DFT results

HSE06 run on tetragonal Cs2KRbCa4Sb4 (I4mm) (remark: doubtful: it includes the strain energy of another functional's geometry) finished: energy of mixing from CsRbCa2Sb2 and CsKCa2Sb2 in the P4mm structure = 0.137 meV/atom
r2SCAN+SOC run on monoclinic Cu4Zr2Se3S3 (Cm), -4.5% (001) biaxial strain, out-of-plane dimension fixed finished: theoretical band gap = 0.39 eV
PET-MAD-S 1.6 (machine-learned potential) run on BaSrAg (I4mm) finished: volume = 40.4 Å³/atom
r2SCAN run on γ-CsPbI3, -0.5% equibiaxial strain in (001) finished: lowest optical phonon at the zone centre (negative if imaginary) = 16.72 cm⁻¹
HSE06 run on NiBiIn4 (P4/mmm) finished: density of states within about 0.4 eV of the Fermi level = 0.398 states/eV per atom
HSEsol run on monoclinic BaPbS2 (Pm), in the BaSnS2 lattice finished: theoretical smallest direct gap = 1.849 eV
r2SCAN run on BaZn3Al4 (P4/mmm), on the lattice of CaZn3Al4 finished: phonon-limited resistivity at 300 K = 9.5 μΩ cm
PET-OMat-S (machine-learned potential) run on KHBr2 (R-3m) finished: lowest optical phonon at the zone centre (negative if imaginary) = 50.60 cm⁻¹
PET-MAD-S 1.6 (machine-learned potential) run on BaMgAlSn2 (I-4m2), +2.25% shear strain between [001] and [100] (remark: without LO-TO splitting) finished: highest zone-center phonon frequency = 240 cm-1
PBEsol run on PNO (Cc) finished: theoretical band gap = 4.99 eV
MEAM (force field) run on fluorite-type PtAl2 (Fm-3m), +1.2% uniaxial strain along [111] (remark: without LO-TO splitting) finished: highest zone-center phonon frequency = 396 cm-1
LDA run on zincblende InP, -2.25% equibiaxial strain in (110) finished: volume = 24.4 Å³/atom; vs measured: unstrained InP (F-43m): volume = 25.41 Å³/atom (diffraction)
PBEsol run on anticotunnite Li2O, +1.2% equibiaxial strain in (001) finished: energy relative to the unstrained cell = 1.209 meV/atom, mean in-plane stress, positive in tension = 2.077 GPa
r2SCAN run on tetragonal RbLiHgSe2 (I-4m2) finished: theoretical smallest direct gap = 1.128 eV
HSEsol+SOC run on NbNiSi (I4/mmm), on the lattice of ZrNiSi finished: density of states within about 0.2 eV of the Fermi level = 0.421 states/eV per atom
PBEsol+D3(BJ) run on rhombohedral InAlO3 (R3m) finished: shear modulus (Hill average) = 87.12 GPa, Young's modulus (Hill average) = 227.3 GPa, elastic constant C11 = 295.4 GPa, elastic constant C12 = 156.1 GPa, elastic constant C13 = 127.3 GPa
HSE06 run on rhombohedral Y3Tl3ZrTe8 (R-3m) (remark: doubtful: it includes the strain energy of another functional's geometry) finished: formation energy = -1.21 eV/atom
LDA run on tetragonal Rb2AgIrCl6 (I4/m) finished: formation energy = -1.49 eV/atom
LDA run on CaNi3Zn2 (P6/mmm), on the lattice of CaNi3Al2 finished: theoretical band gap = 0.00 eV
HSE06+BSE run on cubic SrPbF6 (Fm-3m), in the SrThF6 lattice finished: binding energy of the lowest direct exciton = 3.508 eV, energy of the lowest bright exciton = 2.703 eV
r2SCAN run on orthorhombic La2NiZn (Amm2), +3% equibiaxial strain in (001) finished: lattice constant a = 4.700 Å, lattice constant b = 4.038 Å, lattice constant c = 10.98 Å, density = 6.403 g/cm³, mean distance to the nearest neighbour = 2.790 Å, shortest distance from Ni to its first shell of neighbours = 2.661 Å
AM05 run on AuNiSb2 (P-3m1) finished: volume = 19.8 Å³/atom
PBEsol run on tetragonal Cu2Sb (P4/nmm) finished: volume = 15.8 Å³/atom; vs measured: volume = 16.28 Å³/atom (diffraction)
PBEsol run on cubic Ti2MoCu (Fm-3m) finished: formation energy = -0.13 eV/atom
HSE06 run on orthorhombic Sr2Ru2NiIrAs4 (C222) finished: lowest optical phonon at the zone centre (negative if imaginary) = 50.96 cm⁻¹
mBEEF run on tetragonal LaRuCoB2 (I-4m2) finished: volume = 14.4 Å³/atom
PBEsol run on tetragonal LaCuOTe (P4/nmm), in the AcCuOTe lattice finished: theoretical band gap = 1.11 eV; vs measured: unstrained LaCuOTe (P4/nmm): band gap = 2.4 eV (indirect)
PBEsol run on tetragonal CaAuHg3 (I4mm) (remark: without LO-TO splitting) finished: highest zone-center phonon frequency = 143 cm-1
r2SCAN+D3(BJ)+SOC run on monoclinic TaNb3C2Se4 (Cm) (remark: doubtful: it includes the strain energy of another functional's geometry) finished: energy of mixing from Nb2CSe2 and Ta2CSe2 in the R-3m structure = -2.356 meV/atom
HSE06+D3(BJ) run on 3R-TaS2 finished: volume = 18.2 Å³/atom; vs measured: TaS2 (Fmm2): volume = 35.06 Å³/atom (diffraction)
PET-MAD-S 1.6+D3(BJ) (machine-learned potential) run on Al6N5P (P31m) finished: bulk modulus = 178 GPa
TPSS run on L12 FePt3, uniaxially strained by -1.5% along [110] (remark: not the ground state) finished: net magnetic moment = 1.09 μB/atom; vs measured: unstrained FePt3 (disordered fcc, Fm-3m): saturation moment per atom = 1 μB (disordered by cold working, low temperature)